hexagonal AlTaTiC in P63mc | DFT (PBEsol) | volume: 14 Å³/atom
triclinic GaAlLi2S3Se in P1 | r2SCAN meta-GGA | volume: 21 Å³/atom
triclinic TiYBr2Cl4 in P1 | r²SCAN+D3(BJ) | energy of formation: -2.2 eV/atom
cubic YLaCd4 in F-43m | PET-MAD-S 1.6 (machine-learned potential) | longitudinal speed of sound in a polycrystal: 3.874 km/s | transverse speed of sound in a polycrystal: 2.344 km/s | elastic Debye temperature: 264.8 K
monoclinic AlInB2N4 in Pm | r2SCAN meta-GGA | hole mass (harmonic mean over directions): 0.697 m_e | shear modulus (Hill average): 96.78 GPa | Young's modulus (Hill average): 256.0 GPa | Poisson's ratio (Hill average): 0.323 | longitudinal speed of sound in a polycrystal: 8.575 km/s
diamond cubic silicon in Fd-3m | optB86b-vdW | volume: 20 Å³/atom; vs experiment: volume = 20.02 Å³/atom (298 K, diffraction)
monoclinic PtSnS2Te2 in P2/m, under uniaxial strain of -3.6% in the [100] direction | r²SCAN+D3(BJ) | lowest optical phonon at the zone centre (negative if imaginary): 81.26 cm⁻¹
cubic PdMo3 in Pm-3n | DFT (PBEsol) | volume: 15 Å³/atom
trigonal Ga2AsSb in P3m1, P = 2 GPa | r2SCAN meta-GGA | lattice constant a: 4.121 Å | lattice constant c: 13.59 Å | density: 5.583 g/cm³ | mean distance to the nearest neighbour: 2.498 Å | shortest distance from Sb to its first shell of neighbours: 2.569 Å | longest distance from Sb to its first shell of neighbours: 2.636 Å
rhombohedral Ti3ZrS8 in R-3m, P = 1.5 GPa | DFT-LDA (remark: doubtful) | lowest optical phonon at the zone centre (negative if imaginary): 63.68 cm⁻¹
D019 Ti3Sn in P63/mmc | optB88-vdW | density of states within about 0.2 eV of the Fermi level: 1.147 states/eV per atom
PdPtIn2 in Fm-3m | HSE12s | volume: 17 Å³/atom